Computed values

formula, symmetry, system, functional, remark, result, measured
RuIrNiSi6, Imm2, -, MACE-MPA-0 (machine-learned potential), -, Voigt–Reuss–Hill shear modulus 22.88 GPa; E_Hill 65.64 GPa, -
WMoS4, R3m, ε_biax = +2% in the (0001) plane, GFN1-xTB (tight binding), -, cell volume per atom 18 A^3/atom, -
Ag2CoGe2O6, Fdd2, -, PBE+U, -, cell volume per atom 15 A^3/atom, -
W4S3Se5, P3m1, "P3m1 site ordering, fraction of unlike pairs = 30%", HSE06@PBE, -, calculated band gap 1.1 eV, -
CoMnP, P-62m, P-62m before relaxation, DFT-PBE, -, DOS within ~0.2 eV of EF 0.585 states/eV per atom; spin polarisation near the Fermi level -18.97 %; maximum local spin moment 2.538 Bohr magnetons, -
lead zirconate titanate 50/50, I4mm, -, DFT-HSE06, -, calculated smallest direct gap 3.823 eV, -
GaBP2, R3m, -, PBEsol+SOC, -, electron effective mass m* 0.32 mₑ, -
Mn2CoAgSb2, R3m, in the unit cell of Mn2CoCuSb2, DFT-PBE, -, total magnetic moment per atom 1.3 μB per atom, -
O3-potassium chromium disulfide, -, ε_biax = -3.6% in the (0001) plane, AM05, -, maximum local spin moment 2.719 Bohr magnetons, "unstrained KCrS2 (R-3m): ordered moment 3.04 μB (for Cr, by neutron scattering)"
ScInN2, C2/m, ε_biax = +2% in the (001) plane, DFT-PBEsol, -, energy difference ΔE with respect to the unstrained lattice 11.46 meV per atom; mean in-plane stress (negative in compression) 7.739 GPa, -
Sr2HfRuO6, P4/mmm, -, MACE-MPA-0 (machine-learned potential), -, ΔEf -2.7 eV per atom, -
HfGe2NbO8, C222, +2.4% uniaxial strain along [010], PET-OMat-S (machine-learned potential), -, "energy difference ΔE with respect to the unstrained lattice 3.445 meV per atom; σ (uniaxial, tension positive) 3.535 GPa", -
CsCl-type MgSc, -, -, CHGNet 0.3.0 (machine-learned potential), -, incompressibility 32 GPa, -
Ga2AlAs3, P3m1, ε_biax = -2.25% in the (0001) plane, GW (G0W0@PBE), -, calculated band gap 1.6 eV, -
In5GaN6, P3m1, -1% [11-20] uniaxial strain, DFT-r2SCAN, -, a-axis length 3.492 angstrom; c lattice constant 17.03 angstrom; ρ 6.768 g cm⁻³; average nearest-neighbor distance ⟨dNN⟩ 2.102 angstrom; shortest bond length from In to its first coordination sphere 2.136 angstrom; maximum distance from In to its first-shell neighbors 2.186 angstrom, -
MgZnO2, P3m1, -, DFT-r2SCAN, without LO-TO splitting, ω_max(Γ) 669 cm-1, -
TaIrSi2, Pmc21, -, DFT-PBEsol, -, ΔEf -0.3 eV per atom, -
Sc2In2AlN5, C2/m, +1.5% [010] uniaxial strain, DFT-PBEsol, -, cell volume per atom 11 A^3/atom, -
γ-titanium monoaluminide, P4/mmm, -, MACE-MPA-0 (machine-learned potential), -, cell volume per atom 16 A^3/atom, -
Ba2ZrSnO6, P4/mmm, ε_biax = +1% in the (001) plane, PET-OMat-S+D3(BJ) (machine-learned potential), -, cell volume per atom 15 A^3/atom, -
titanium monosilicide, Cmmm, +0.5% [001] uniaxial strain, DFT-PBE, without LO-TO splitting, ω_max(Γ) 350 cm-1, -
Ga4Al3Sb7, R3m, -, DFT (LDA), -, calculated band gap 0.2 eV, -
α-PbO2-type stannic oxide, Pbcn, "uniaxial [100] strain of -2.25%, laterally clamped", DFT-PBEsol, -, "energy difference ΔE with respect to the unstrained lattice 4.915 meV per atom; σ (uniaxial, tension positive) -5.881 GPa", -
GaBNAs, P-6m2, -, PET-MAD-S 1.6+D3(BJ) (machine-learned potential), -, cell volume per atom 17 A^3/atom, -
Fe5Co2MnNi2, P4/mmm, "uniaxial [100] strain of -3%, laterally clamped", DFT-PBEsol, -, calculated band gap 0.0 eV, -
GeSi6C7, I-4m2, ε_biax = -1% in the (100) plane, DFT-PBE, -, energy difference ΔE with respect to the unstrained lattice 3.759 meV per atom; mean in-plane stress (negative in compression) -5.457 GPa, -
CaSc2HfO6, P4/mmm, -, SevenNet-0 (machine-learned potential), -, lowest zone-centre optic mode frequency (negative when imaginary) -277.9 cm-1, -
CoZnTe2, R-3m, -, DFT-PBEsol, -, cell volume per atom 20 A^3/atom, -
CdTi4P4S, I4/mmm, -, PW91, doubtful: it includes the strain energy of another functional's geometry, ΔEf -0.6 eV per atom, -
SnCd5O6, P31m, -, MACE-MPA-0 (machine-learned potential), -, lowest zone-centre optic mode frequency (negative when imaginary) 52.61 cm-1, -
Chevrel-phase Mo6InSe8, -, -, DFT-PBE, -, DOS within ~0.4 eV of EF 0.544 states/eV per atom, -
Pb2TiMnO6, P4/mmm, -, revPBE, -, DOS within ~0.2 eV of EF 0.145 states/eV per atom; spin polarisation near the Fermi level 93.17 %; maximum local spin moment 2.731 Bohr magnetons, -